Simulation summary

orthorhombic Li2 Se2 Zn1 [#25]
functional: DFT-HSE06
theoretical E$_{g}$^dir: 2.75 eV
theoretical band gap with SOC: 2.62 eV

tetragonal Ca4 O1 P2 [#122]
functional: r2SCAN+rVV10
mass per unit volume: 2.55 g/cm^3
E$_{compound}$ − E$_{competing}$ phases: 224 meV atom⁻¹
cohesive energy per atom: 4.39 eV atom⁻¹

orthorhombic Ni1 Si2 Y1 [#63]
functional: r2SCAN+rVV10
total magnetic moment per atom: 0.00 μ_B/atom

Mn4V2O9 [P-3c1]
functional: r2SCAN+U
mass per unit volume: 4.83 g/cm^3

monoclinic Nb4 O26 Sn1 Ti7 [#10]
functional: DFT-HSE06
theoretical electronic band gap: 3.84 eV

rhombohedral Bi3 S4 [#166]
functional: RPBE
remark: on (0001)
RPBE potential of zero charge U$_{PZC}$: -0.27 V
RPBE electric double-layer capacitance: 12.4 μF/cm²

CsCu2NbSe2S2 [Ama2]
functional: DFT-HSE06
theoretical E$_{g}$^dir: 2.61 eV

tetragonal Cs1 Ga3 Pt4 [#123]
functional: r2SCAN+rVV10
B$_{0}$: 51 GPa

Sr2CoWO6 (strontium cobalt tungstate) [P21/c, #14]
functional: r2SCAN+U
oxygen evolution overpotential η: 0.54 V
ΔG(OH* → O*): 1.76 eV
OH* binding free energy ΔG_OH: -0.11 eV
absolute deviation of ΔG_O − ΔG_OH from 1.6 eV: 0.16 eV

tetragonal In2 Sc1 Se6 Tl3 [#140]
functional: r2SCAN+rVV10
B$_{0}$: 32 GPa

LaY2Si2Te [Pmmn]
functional: DFT-r2SCAN
total magnetic moment per atom: 0.00 μ_B/atom

hexagonal Dy1 O6 Rb3 Sc2 [#193]
functional: DFT-HSE06
remark: 4f levels left out
theoretical E$_{g}$^dir: 5.18 eV
theoretical band gap with SOC: 5.10 eV

Ba2CaTe3 [P-3m1]
functional: r2SCAN+rVV10
rigidity modulus: 20 GPa
Young's modulus of elasticity: 51 GPa

tetragonal Ba2 H1 Hf1 Lu1 O5 [#123]
functional: DFT-r2SCAN
heat of formation: -3.15 eV atom⁻¹

cation-ordered orthorhombic zinc titanium nitride
functional: DFT-HSE06
theoretical electronic band gap: 3.54 eV

Ag2HgGeTe3Se [Cm], (010) surface
functional: DFT-r2SCAN
remark: on (010), C next to Ag, H to Te
E$_{FS}$(CH$_{4}$ dissociation, adjacent fragments, r²SCAN): 1.58 eV

rhombohedral Al1 Co1 Mo4 Ti2 [#166]
functional: DFT-r2SCAN
B$_{0}$: 189 GPa

CoAl2O4 [P4122]
functional: r2SCAN+U+rVV10
largest atomic magnetic moment: 2.58 Bohr magnetons
saturation magnetic polarisation J$_{s}$: 0.00 T
energy of the lowest non-ferromagnetic order relative to the ferromagnetic state: -2 meV per magnetic atom
experiment: CoAl2O4 (spinel, Fd-3m): ordered moment 2.4 μB (powder, for Co, 1.6 K, zero-field 59Co NMR with measured hyperfine coupling)

cubic Be1 Cd3 O4 [#218]
functional: DFT-r2SCAN
heat of formation: -1.50 eV atom⁻¹

tetragonal Be1 Mg1 S2 [#122]
functional: DFT-HSE06
theoretical E$_{g}$^dir: 4.16 eV
mass per unit volume: 2.24 g/cm^3
E$_{compound}$ − E$_{competing}$ phases: 59 meV atom⁻¹

orthorhombic Bi1 O8 Sc2 Ta1 [#44]
functional: r2SCAN+rVV10
total magnetic moment per atom: 0.00 μ_B/atom

orthorhombic Au1 Ga1 Mg1(110) [#62]
functional: DFT-r2SCAN
surface energy σ: 0.91 J/m^2

rhombohedral Cu6 Si1 [#166]
functional: DFT-r2SCAN
mass per unit volume: 8.38 g/cm^3
E$_{compound}$ − E$_{competing}$ phases: 45 meV atom⁻¹
cohesive energy per atom: 4.02 eV atom⁻¹
density of states at the Fermi energy: 0.27 per eV per atom

LiGaZrSn2Ta2O13 [C2221]
functional: DFT-HSE06
theoretical electronic band gap: 3.93 eV

triclinic Mn1 O14 Rb3 Rh2 Sn4 [#2]
functional: DFT-r2SCAN
rigidity modulus: 28 GPa
Young's modulus of elasticity: 74 GPa

cubic Ba2 Bi1 O6 Zn1 [#225]
functional: DFT-r2SCAN
V/N: 14.4 Å3/atom

La2LuThN4 [P2/m]
functional: DFT-r2SCAN
V/N: 16.9 Å3/atom

trigonal Cr5 Mn2 O12 Sb1 [#164]
functional: DFT-r2SCAN
largest atomic magnetic moment: 3.92 Bohr magnetons
saturation magnetic polarisation J$_{s}$: 0.00 T
energy of the lowest non-ferromagnetic order relative to the ferromagnetic state: -42 meV per magnetic atom

Mg11Al6Ti6O32 [R-3m]
functional: DFT-HSE06
V/N: 10.3 Å3/atom

Ti9N10 [Cmmm], (001) surface
functional: DFT-r2SCAN
surface energy σ: 1.39 J/m^2

Ta10Te5Se13 [Cm]
functional: r2SCAN+rVV10
B$_{0}$: 67 GPa

Zr7N9 [C2/m]
functional: DFT-r2SCAN
mass per unit volume: 6.47 g/cm^3
E$_{compound}$ − E$_{competing}$ phases: -2 meV atom⁻¹
cohesive energy per atom: 7.01 eV atom⁻¹
density of states at the Fermi energy: 0.07 per eV per atom